Ti2K6S9 (P2) / HSE06 hybrid DFT / calculated band gap: 2.02 eV
Pd5MnP (P4/mmm) / r2SCAN meta-GGA / net magnetic moment: 0.66 μB/atom; vs lab value: saturation moment per atom = 0.5714 μB (anti-CeCoIn5-type tetragonal, powder, 2 K, isothermal magnetization)
TlS (Pnma) / r2SCAN meta-GGA / formation energy: -0.29 eV/atom; vs lab value: TlS (I4/mcm): formation enthalpy = -52.72 kJ/mol (298 K)
MnAg2O2 (R-3m) / r2SCAN meta-GGA / formation energy: -1.15 eV/atom